Computed values

Task: estimate the evGW0 from r2SCAN result for ordered Mg₀.₅Hg₀.₅GeP₂ in #82.
Answer: least direct gap by evGW0 1.94 eV

Q: What does evGW0 from r2SCAN give for LiBC (lithium borocarbide) in #194?
A: The least direct gap by evGW0 is 2.11 eV.

Q: What does evGW0 from r2SCAN give for LiAlTe2 in I-42d?
A: The least direct gap by evGW0 is 3.93 eV.

Q: What does evGW0 from r2SCAN give for KBO2 in R-3c?
A: The least direct gap by evGW0 is 8.16 eV.

Task: estimate the evGW0 from r2SCAN result for ZnSe (zinc selenide).
Answer: least direct gap by evGW0 2.93 eV
As measured, it has a band gap of 2.58 eV (298 K, direct).

Q: What does evGW0 from r2SCAN give for Mg₂ZnP₂ in #156?
A: The least direct gap by evGW0 is 2.45 eV.

Task: estimate the evGW0 from r2SCAN result for AuInTe₂ in #72.
Answer: least direct gap by evGW0 1.61 eV

Task: estimate the evGW0 from r2SCAN result for CsCuO₂ in #63.
Answer: least direct gap by evGW0 4.16 eV

Q: What does evGW0 from r2SCAN give for FeSi-type ruthenium monosilicide in #198?
A: The least direct gap by evGW0 is 0.60 eV.
In the lab, it shows a band gap of 0.31 eV (activated resistivity).

Q: What does evGW0 from r2SCAN give for Zn₃BeSe₄ in #215?
A: The least direct gap by evGW0 is 3.55 eV.

Q: What does evGW0 from r2SCAN give for Cd5Te4S in P3m1?
A: The least direct gap by evGW0 is 1.34 eV.

Task: estimate the evGW0 from r2SCAN result for SrIn2O4 in Pnma.
Answer: least direct gap by evGW0 4.17 eV
Measurements on it find a band gap of 3.8 eV (orthorhombic, powder, UV-vis diffuse reflectance).

Q: What does evGW0 from r2SCAN give for MgTiN₂ in #166?
A: The least direct gap by evGW0 is 2.76 eV.

Q: What does evGW0 from r2SCAN give for ZnAlSbTe in R3m?
A: The least direct gap by evGW0 is 2.38 eV.

Q: What does evGW0 from r2SCAN give for orthorhombic distrontium silicide in #62?
A: The least direct gap by evGW0 is 0.99 eV.

Q: What does evGW0 from r2SCAN give for BaY₂O₄ (barium yttrium oxide) in #62?
A: The least direct gap by evGW0 is 5.72 eV.

Task: estimate the evGW0 from r2SCAN result for Sr₂CaMoO₆ in #87.
Answer: least direct gap by evGW0 4.53 eV
When Sr2CaMoO6 (P21/c) is measured, the optical gap is 2.7 eV (at room temperature, from the onset of optical absorption).

Task: estimate the evGW0 from r2SCAN result for CdInPS in #160.
Answer: least direct gap by evGW0 1.73 eV

Task: estimate the evGW0 from r2SCAN result for titanite-type CaAlSiO₄F.
Answer: least direct gap by evGW0 9.24 eV

Q: What does evGW0 from r2SCAN give for Ge₃P₄ in #215?
A: The least direct gap by evGW0 is 0.95 eV.

Q: What does evGW0 from r2SCAN give for LiAg₃O₂ in #72?
A: The least direct gap by evGW0 is 1.95 eV.

Task: estimate the evGW0 from r2SCAN result for GaGeO₃ in #162.
Answer: least direct gap by evGW0 5.02 eV

Task: estimate the evGW0 from r2SCAN result for Mg₂Ge₃O₈ in #12.
Answer: least direct gap by evGW0 6.86 eV

Q: What does evGW0 from r2SCAN give for Th2S3-type titanium(III) oxide in #62?
A: The least direct gap by evGW0 is 0.72 eV.

Task: estimate the evGW0 from r2SCAN result for In2SnTe in I-42d.
Answer: least direct gap by evGW0 0.26 eV

Q: What does evGW0 from r2SCAN give for Na5CuI4 in I4/mmm?
A: The least direct gap by evGW0 is 3.58 eV.

Q: What does evGW0 from r2SCAN give for chalcopyrite ZnSnP2 in I-42d?
A: The least direct gap by evGW0 is 1.80 eV.
In experiments on it, the band gap is 1.45 eV (chalcopyrite, 300 K, direct, undoped).

Task: estimate the evGW0 from r2SCAN result for Mg₃In₂S₆ in #146.
Answer: least direct gap by evGW0 3.61 eV

Q: What does evGW0 from r2SCAN give for CaCd₂As₂ in #164?
A: The least direct gap by evGW0 is 1.08 eV.

Q: What does evGW0 from r2SCAN give for ZrGeTe₄ in #36?
A: The least direct gap by evGW0 is 0.96 eV.

Task: estimate the evGW0 from r2SCAN result for wollastonite (calcium metasilicate) in #2.
Answer: least direct gap by evGW0 8.63 eV

Task: estimate the evGW0 from r2SCAN result for orthorhombic MgSiN2 in Pna21.
Answer: least direct gap by evGW0 6.94 eV
In the lab, MgSiN2 (Pna21) shows a smallest direct gap of 6.35 eV (film, optical transmittance).